We ran r²SCAN shifted to the HSE06 gap on SrAg2InF8 [P-1] and found that its refractive index n (λ → ∞) is 2.69.
When rhombohedral NpPu$_{3}$Rb$_{4}$Te$_{8}$ [R-3m] is calculated with r²SCAN+rVV10 shifted to the HSE06 gap, the refractive index n (λ → ∞) is 2.45, the high-frequency dielectric constant is 6.00, the n at 589 nm is 2.92, the static electronic birefringence is 0.284, the double refraction for 589 nm light is 0.812 and the energy at which direct absorption first reaches 1 per micrometre is 1.86 eV.
When KCo2Se2 [I4/mmm] is calculated with r²SCAN shifted to the HSE06 gap, the refractive index n (λ → ∞) is 2.90, the high-frequency dielectric constant is 8.50, the n at 589 nm is 3.65, the static electronic birefringence is 0.687, the double refraction for 589 nm light is 1.448 and the energy at which direct absorption first reaches 1 per micrometre is 1.53 eV.
In the lab, Br3Ce (P63/m) shows a refractive index of 2.12 (at 633 nm, Pfund's method). We ran r²SCAN+rVV10 shifted to the HSE06 gap on orthorhombic Br$_{3}$Ce [Cmcm] and found that its refractive index n (λ → ∞) is 1.91, its high-frequency dielectric constant is 3.64, its n at 589 nm is 1.94, its static electronic birefringence is 0.073, its double refraction for 589 nm light is 0.078 and its Abbe number V$_{d}$ is 42.
When monoclinic O$_{3}$TbV [P2$_{1}$/c] is calculated with r²SCAN+U shifted to the HSE06 gap, the refractive index n (λ → ∞) is 2.16, the high-frequency dielectric constant is 4.68, the n at 589 nm is 2.25, the static electronic birefringence is 0.109, the double refraction for 589 nm light is 0.196 and the Abbe number V$_{d}$ is 13.
We ran r²SCAN+U+rVV10 shifted to the HSE06 gap on triclinic CNiO$_{5}$ [P1] and found that its refractive index n (λ → ∞) is 1.73, its high-frequency dielectric constant is 3.01, its n at 589 nm is 1.78, its static electronic birefringence is 0.305, its double refraction for 589 nm light is 0.344 and its Abbe number V$_{d}$ is 17.
When monoclinic NaO$_{5}$PtS [C2/c] is calculated with r²SCAN shifted to the HSE06 gap, the refractive index n (λ → ∞) is 2.78 and the n at 589 nm is 1.37.
When monoclinic O$_{6}$Sr$_{2}$VW [C2/m] is calculated with r²SCAN+U shifted to the HSE06 gap, the refractive index n (λ → ∞) is 2.73, the high-frequency dielectric constant is 7.58, the n at 589 nm is 2.73, the static electronic birefringence is 0.814, the double refraction for 589 nm light is 1.525 and the energy at which direct absorption first reaches 1 per micrometre is 1.12 eV.
When Li4FeN2 [P-1] is calculated with r²SCAN shifted to the HSE06 gap, the refractive index n (λ → ∞) is 2.44, the high-frequency dielectric constant is 6.04, the n at 589 nm is 3.00, the static electronic birefringence is 0.641, the double refraction for 589 nm light is 1.134 and the energy at which direct absorption first reaches 1 per micrometre is 1.72 eV.
When trigonal CdCoO$_{6}$Te [P-31c] is calculated with r²SCAN+U shifted to the HSE06 gap, the refractive index n (λ → ∞) is 2.29, the high-frequency dielectric constant is 5.25, the n at 589 nm is 2.47, the static electronic birefringence is 0.236, the double refraction for 589 nm light is 0.315 and the Abbe number V$_{d}$ is 7.6.
We ran r²SCAN+rVV10 shifted to the HSE06 gap on monoclinic CeRb$_{2}$ScSe$_{4}$ [P2/m] and found that its refractive index n (λ → ∞) is 2.14, its high-frequency dielectric constant is 4.58, its n at 589 nm is 2.22, its static electronic birefringence is 0.116, its double refraction for 589 nm light is 0.146 and its energy at which direct absorption first reaches 1 per micrometre is 2.70 eV.
We ran r²SCAN+rVV10 shifted to the HSE06 gap on Fr2IrCl6 [Fm-3m] and found that its refractive index n (λ → ∞) is 2.05, its high-frequency dielectric constant is 4.19, its n at 589 nm is 1.81, its energy at which direct absorption first reaches 1 per micrometre is 1.39 eV, its computed offset of the absorption onset above the band gap is 0.08 eV and its energy at which direct absorption first reaches 10 per micrometre is 1.45 eV.
We ran r²SCAN+rVV10 shifted to the HSE06 gap on monoclinic AgBr$_{4}$Np [P2/m] and found that its refractive index n (λ → ∞) is 1.99, its high-frequency dielectric constant is 3.97, its n at 589 nm is 2.06, its static electronic birefringence is 0.130, its double refraction for 589 nm light is 0.190 and its Abbe number V$_{d}$ is 15.
When NaSr2CeF8 [I-4m2] is calculated with r²SCAN+U shifted to the HSE06 gap, the refractive index n (λ → ∞) is 1.45, the high-frequency dielectric constant is 2.09, the n at 589 nm is 1.45, the static electronic birefringence is 0.005, the double refraction for 589 nm light is 0.006 and the Abbe number V$_{d}$ is 110.
We ran r²SCAN shifted to the HSE06 gap on triclinic BaFO$_{4}$Ru [P-1] and found that its refractive index n (λ → ∞) is 2.04, its high-frequency dielectric constant is 4.17, its n at 589 nm is 2.07, its static electronic birefringence is 0.129, its double refraction for 589 nm light is 0.367 and its energy at which direct absorption first reaches 1 per micrometre is 1.87 eV.
When monoclinic CrF$_{8}$Na$_{2}$ [C2/m] is calculated with r²SCAN shifted to the HSE06 gap, the refractive index n (λ → ∞) is 1.67, the high-frequency dielectric constant is 2.79, the n at 589 nm is 1.75, the static electronic birefringence is 0.175, the double refraction for 589 nm light is 0.217 and the energy at which direct absorption first reaches 1 per micrometre is 2.42 eV.